DFT results

formula & space group & case & functional & remark & result & experiment \\
\hline
VF2 & P42/mnm & - & r2SCAN & - & net magnetization 1.00 μ_B/atom & - \\
InSc$_2$N$_3$ & Immm, orthorhombic & - & PBEsol & - & calculated bandgap energy 1.09 eV & - \\
vanadium dioxide(B) & C2/m, monoclinic & +2% biaxial strain in the (100) plane & PBEsol & - & calculated bandgap energy 0.00 eV & VO2 (C2/m): band gap = 0.6 eV (give or take 0.1, in a phase that strain holds, at an unstated temperature, by infrared spectroscopy and ellipsometry, on a twinned crystal) \\
CoAg & P-6m2 & -2% uniaxial strain along [11-20] & PBE & - & density of states within about 0.2 eV of the Fermi energy 0.976 states/eV per atom; ⟨v$_F$⟩ 3.443 10⁵ m/s; near-E$_F$ spin polarization -69.87 %; largest local magnetic moment (spin contribution) 1.814 μ_B; E(ε) − E(0) 3.318 meV per atom; uniaxial stress (+ tensile, − compressive) -3.689 GPa & - \\
CaMn$_2$As$_2$ & P$\bar{3}$m1, trigonal & - & PBEsol & - & largest local magnetic moment (spin contribution) 3.491 μ_B & - \\
RbKNb2O6 & Amm2 & - & r2SCAN & - & calculated bandgap energy 1.96 eV & - \\
ordered GaP$_{0.5}$As$_{0.5}$ & P3m1, trigonal & +1.5% biaxial strain in the (0001) plane & WC & - & calculated direct band gap 0.591 eV & GaP0.5As0.5 (alloy, F-43m): smallest direct gap = 2.04 eV (polycrystal, 1e+17 carriers per cm³, 300 K, electroreflectance) \\
Pb$_2$ZrNbO$_6$ & P4/mmm, tetragonal & at 4 GPa & r2SCAN & - & volume per atom 13.6 Å³/atom & - \\
WSSe & - & 2D slab & HSE03 & - & calculated direct band gap 2.018 eV & - \\
aluminum antimonide & F$\bar{4}$3m, cubic & -1% uniaxial strain along [111] & r2SCAN & doubtful: the k-points may have missed a band edge, or a crossing of bands & electron effective mass m* 0.34 mₑ & unstrained AlSb (zincblende, F-43m): electron mass = 0.29 m_e (conductivity) \\
HfTiGe$_2$O$_8$ & I$\bar{4}$, tetragonal & - & PBE & - & calculated bandgap energy 2.60 eV & - \\
CoZnTe$_2$ & P$\bar{4}$m2, tetragonal & - & MACE-MPA-0 (machine-learned potential) & - & elastic-constant Debye temperature T$_D$ 206.3 K & - \\